Q: What does HSE06 hybrid DFT give for Bi3Te3BrCl2 (space group P31m)?
A: The theoretical smallest direct gap is 1.83 eV.

Task: estimate the r2SCANh result for Ra2LaBiO6 (space group R-3).
Answer: theoretical smallest direct gap 3.72 eV, crystal density 8.52 g/cm³ and energy above the convex hull of competing phases -101 meV/atom

Task: estimate the HSE06 hybrid DFT result for sodium bismuth double tungstate (space group I-4).
Answer: theoretical smallest direct gap 4.74 eV
In the lab, NaBiW2O8 (alloy, I41/a) shows a band gap of 3.5 eV (300 K, optical transmission).

Task: estimate the HSEsol result for CsRb2I3 (space group Immm).
Answer: theoretical smallest direct gap 4.79 eV and crystal density 3.69 g/cm³

Task: estimate the HSE06 hybrid DFT result for potassium hexabromostannate(IV) (space group Pc).
Answer: theoretical smallest direct gap 3.13 eV

Task: estimate the r2SCAN meta-GGA result for Ba2CdWO6 (space group I4/m).
Answer: theoretical smallest direct gap 3.74 eV

Task: estimate the HSE06 hybrid DFT result for AgHgBr3 (space group Cc).
Answer: theoretical smallest direct gap 2.51 eV

Q: What does HSE06 hybrid DFT give for SrBiO3 (space group I4/m)?
A: The theoretical smallest direct gap is 2.01 eV.

Task: estimate the HSEsol result for CaAs (space group P-62m).
Answer: theoretical smallest direct gap 1.51 eV, crystal density 3.70 g/cm³ and energy above the convex hull of competing phases -41 meV/atom

Q: What does HSE06 hybrid DFT give for KBPO4F (space group Cc)?
A: The theoretical smallest direct gap is 8.24 eV.

Task: estimate the HSEsol result for RaSrI4 (space group Pmn21).
Answer: theoretical smallest direct gap 4.20 eV, crystal density 5.51 g/cm³ and energy above the convex hull of competing phases 19 meV/atom

Task: estimate the r2SCAN0 result for LiBeCl3 (space group C2/m).
Answer: theoretical smallest direct gap 8.61 eV, crystal density 1.84 g/cm³ and energy above the convex hull of competing phases 20 meV/atom

Task: estimate the HSE06 hybrid DFT result for CsRbCaSi4 (space group P21/m).
Answer: theoretical smallest direct gap 2.21 eV

Q: What does HSE06 hybrid DFT give for SrCaSn (space group P-62m)?
A: The theoretical smallest direct gap is 0.31 eV.

Q: What does HSE06 hybrid DFT give for Ba2TbNbO6 (space group I4/m) (remark: 4f levels left out)?
A: The theoretical smallest direct gap is 4.71 eV.

Q: What does HSE06 hybrid DFT give for Cs3ZnCl5 (space group I4/mcm)?
A: The theoretical smallest direct gap is 5.88 eV.

Task: estimate the r2SCAN+U result for CdMnO2 (space group I-42d).
Answer: theoretical smallest direct gap 0.26 eV

Q: What does HSE06 hybrid DFT give for KSbSe2 (space group P-1)?
A: The theoretical smallest direct gap is 2.14 eV.

Q: What does r2SCAN+rVV10 give for RbH (space group Cmcm)?
A: The theoretical smallest direct gap is 3.30 eV.
In experiments on RbH (Fm-3m), the optical gap is 4.91 eV (at an unstated temperature, by optical transmission).

Q: What does HSEsol give for CaTiN2 (space group I-42d)?
A: The theoretical smallest direct gap is 3.82 eV and the crystal density is 3.46 g/cm³.

Task: estimate the HSE06 hybrid DFT result for Ba3PdBr4 (space group I4/mcm).
Answer: theoretical smallest direct gap 1.33 eV

Task: estimate the HSE06 hybrid DFT result for MgAl2O(BO3)2 (space group R-3).
Answer: theoretical smallest direct gap 6.80 eV, crystal density 2.52 g/cm³ and energy above the convex hull of competing phases 21 meV/atom

Task: estimate the r2SCAN+rVV10 result for rubidium triiodide (space group Pa-3).
Answer: theoretical smallest direct gap 2.13 eV

Q: What does HSE06 hybrid DFT give for RbFeBr3 (space group I4/mcm)?
A: The theoretical smallest direct gap is 3.41 eV.